YAlO3 (yttrium aluminum oxide) [No. 140] / SevenNet-0+D3(BJ) (machine-learned potential) / formation energy: -3.42 eV/atom; vs measured: YAlO3 (perovskite, Pnma): formation enthalpy -1813.4 kJ/mol (298 K)
ZrNbMoN3 (zirconium niobium molybdenum nitride) [No. 11] / PBE (remark: doubtful: it includes the strain energy of another functional's geometry) / formation energy: -1.08 eV/atom
intermetallic MnPdPt3Ni3 [No. 99] / PBEsol / formation energy: -0.10 eV/atom
InSe (indium selenide) [No. 186] / PBE / formation energy: -0.36 eV/atom; vs measured: InSe (R3m): formation enthalpy -118 kJ/mol (powder, 298 K, standard enthalpy from Barin's thermochemical tables)
Cd3ZnS4 (cadmium zinc sulfide) [No. 156] / PET-OMat-S (machine-learned potential) / formation energy: -0.67 eV/atom
Sn5ZnO6 (tin zinc oxide) [No. 25] / optB88-vdW (remark: doubtful: it includes the strain energy of another functional's geometry) / formation energy: -1.41 eV/atom
SnS [P63/mmc] / PBEsol / formation energy: -0.39 eV/atom; vs measured: SnS (Pnma): formation enthalpy -100 kJ/mol (298 K)
intermetallic MoCo2 [No. 227] / SevenNet-0 (machine-learned potential) / formation energy: -0.07 eV/atom
BrMnS2Sb [No. 12], spins ferromagnetic / r2SCAN (remark: doubtful: it includes the strain energy of another functional's geometry) / formation energy: -0.80 eV/atom
intermetallic MnFeCo3Ni3 [No. 99] / MACE-MPA-0 (machine-learned potential) / formation energy: -0.03 eV/atom
tetragonal perovskite O3PbTi / PBE / formation energy: -2.30 eV/atom; vs measured: formation enthalpy -1198.7 kJ/mol (macedonite, 298.15 K)
Ti3MoSi8 (titanium molybdenum silicide) [No. 38] / BLYP / formation energy: -0.18 eV/atom
CoCuH4O4 [No. 2] / r2SCAN+rVV10 (remark: doubtful: it includes the strain energy of another functional's geometry) / formation energy: -0.98 eV/atom
MnSiF6 [P4/mmm] / rev-vdW-DF2 / formation energy: -2.64 eV/atom
VTaSe4 (vanadium tantalum selenide) [No. 65] / PBE / formation energy: -0.59 eV/atom
rock-salt CdS / r2SCAN / formation energy: -0.71 eV/atom; vs measured: CdS (P63mc): formation enthalpy -161.9 kJ/mol (single crystal, 298 K)
cubic GeS [No. 225] / LDA+SOC / formation energy: -0.36 eV/atom; vs measured: GeS (Pnma): formation enthalpy -69 kJ/mol, or -0.358 eV/atom (298 K)
KLiNb2O6 (potassium lithium niobium oxide) [No. 146] / PBEsol / formation energy: -2.57 eV/atom
LuSeTeTl [No. 160] / MACE-MPA-0 (machine-learned potential) / formation energy: -1.20 eV/atom
SrIBr [P4/nmm] / PET-OMat-S (machine-learned potential) / formation energy: -2.02 eV/atom
8H-CSi / PET-MAD-S 1.6 (machine-learned potential) / formation energy: -0.34 eV/atom; vs measured: CSi (β, cubic, F-43m): formation enthalpy -65.3 kJ/mol (298 K)
rock-salt NaF [Fm-3m] / SevenNet-l3i5 (machine-learned potential) / formation energy: -2.76 eV/atom; vs measured: formation enthalpy -136 kcal/mol (rock-salt)
BaTi2O5 (barium titanium oxide) [No. 5] / SevenNet-0+D3(BJ) (machine-learned potential) / formation energy: -3.20 eV/atom
Hf3ZrO8 (hafnium zirconium oxide) [No. 38] / r2SCAN (remark: doubtful: it includes the strain energy of another functional's geometry) / formation energy: -3.74 eV/atom